DFT results

compound  symmetry  case  method  remark  result  experiment
β-sodium disulfide  P6₃/mmc  ε_[0001] = +1%, uniaxial  PBE  -  energy relative to the unstrained cell 0.226 meV/atom; uniaxial stress, positive in tension 0.443 GPa  -
SiGe₇  Amm2  applied [100]–[010] shear of +2.4%  PBE  -  mean distance to the nearest neighbour 2.459 Å; shortest distance from Ge to its first shell of neighbours 2.440 Å; longest distance from Ge to its first shell of neighbours 2.498 Å  -
tetragonal zirconium dihydride  -  at a pressure of 12 GPa  PBEsol  -  resistivity times mean free path, ρλ (along c) 17.54 10⁻¹⁶ Ω m²  -
V3NbC4  Cmmm  -  PBEsol  -  density of states within about 0.2 eV of the Fermi level 0.494 states/eV per atom  -
Ta₂O₅ (tantalum(V) oxide)  Cmmm  ε_[010] = -1%, uniaxial  LDA  without LO-TO splitting  top optical phonon 909 cm-1  -
AlGa₃Sb₃As  Cm  -  PBE+D3(BJ)  doubtful: it includes the strain energy of another functional's geometry  energy of formation -0.1 eV/atom  -
HfGeO4  P-4m2  -  HSE06@PBE  -  theoretical band gap 2.3 eV  -
rhombohedral barium titanium oxide  R3m  ε_[0001] = -1.5%, uniaxial  SevenNet-0 (machine-learned potential)  -  energy relative to the unstrained cell 1.823 meV/atom; uniaxial stress, positive in tension -2.939 GPa  -
WCrO₆  P4/mmm  -  PBE  -  density of states within about 0.2 eV of the Fermi level 0.445 states/eV per atom  -
In₄C₂Ge  R3m  at a pressure of 4 GPa  rev-vdW-DF2  -  lattice constant a 3.496 Å; lattice constant c 38.45 Å; density 6.806 g/cm³; mean distance to the nearest neighbour 2.400 Å; shortest distance from C to its first shell of neighbours 2.138 Å; longest distance from C to its first shell of neighbours 2.362 Å  -
Cd4Fe4CO  Pmmm  -  PBEsol  -  volume 15 Å³/atom  -
simple cubic germanium  -  -  PBE  -  density of states within about 0.2 eV of the Fermi level 0.482 states/eV per atom; mean Fermi velocity 14.11 10⁵ m/s; shear modulus (Hill average) 23.73 GPa; Young's modulus (Hill average) 63.85 GPa; elastic constant C11 147.1 GPa; elastic constant C12 29.65 GPa  Ge (Fd-3m): shear modulus = 55.3 GPa, Young's modulus = 141 GPa (single crystal)
SiGe₂N₄  P2₁/m  applied [001]–[010] shear of +4.5%  PBEsol  -  theoretical smallest direct gap 2.657 eV  -
Ga₂Te₃ (digallium tritelluride)  -  sheet, lattice fixed to that of In₂Te₃  optB88-vdW  doubtful  work function 5.6 eV  -
MgZn₂O₃  P3m1  -  PBE  -  theoretical smallest direct gap 1.235 eV  MgZn2O3 (alloy, P63mc): band gap = 3.99 eV (film, optical transmission)
TaCoIr  Imma  -  SevenNet-l3i5 (machine-learned potential)  without LO-TO splitting  top optical phonon 323 cm-1  -
Zn₂VP₂O₉  I4cm  -  r2SCAN  -  largest spin moment on one atom 1.090 μB  ordered moment = 0.66 μB (for V, 1.5 K, neutron powder diffraction)
HfTa₂  Fd-3m  -  revPBE  -  lowest optical phonon at the zone centre (negative if imaginary) -25.72 cm⁻¹  -
ScZnAlO₄  R3m  -3.6% biaxial strain parallel to (0001)  PW91  doubtful  hole mass (harmonic mean over directions) 1.918 m_e  -
otavite (CdCO3)  R-3c  +4.5% biaxial strain in the (0001) plane  RPBE  -  mean electron mass 0.53 m_e  -
CdMnO2  C2/m  -0.8% uniaxial strain along [100]  PBE  -  longest distance from Cd to its first shell of neighbours 2.409 Å; mean transverse strain 0.253 %  -
WMoTe₄  P-6m2  -  PBE  doubtful: it includes the strain energy of another functional's geometry  energy of formation -0.1 eV/atom  -
CsCuI3  C2221  -  PBEsol  doubtful: the gap is so narrow that the bands may be crossed or inverted  theoretical band gap 0.1 eV  -
YF3  P-3m1  at 12 GPa  PET-OMat-S+D3(BJ) (machine-learned potential)  -  lowest optical phonon at the zone centre (negative if imaginary) 125.2 cm⁻¹  -
BSbO₄  I4₁/amd  -  LDA  -  energy of formation -2.0 eV/atom  -
RuTi  Pm-3m  on the lattice of RuZr  r2SCAN  -  theoretical band gap 0.0 eV  unstrained RuTi (B2, Pm-3m): band gap = 0 eV (a metal, no gap)
SiO₂ (silicon dioxide)  P1  -  AM05  -  volume 17 Å³/atom  volume = 14.74 Å³/atom (diffraction)
BAs  P63/mmc  -  rev-vdW-DF2  -  density 3.911 g/cm³; mean distance to the nearest neighbour 1.956 Å; lattice constant a 3.388 Å; mean distance from the As site to its 3 nearest neighbours 1.956 Å  BAs (F-43m): density = 5.22 g/cm³
zinc-blende SiGe  F-43m  +3.6% shear strain between [110] and [001]  GW (G0W0 from PBE)  -  theoretical band gap 0.8 eV  Si0.5Ge0.5 (alloy, amorphous): optical gap = 1.45 eV (film, hydrogenated a-Si,Ge:H, about 50 at.% Ge, glow discharge, Tauc plot)
Ge₂VSbSe₅  P3m1  -  LDA  -  net moment 0.2 μB/atom  -
Ti2CN  Pmmn  -  GFN1-xTB (tight binding)  -  volume 10 Å³/atom  -
TaWRu3Co3  P4mm  -  MACE-MPA-0 (machine-learned potential)  without LO-TO splitting  top optical phonon 225 cm-1  -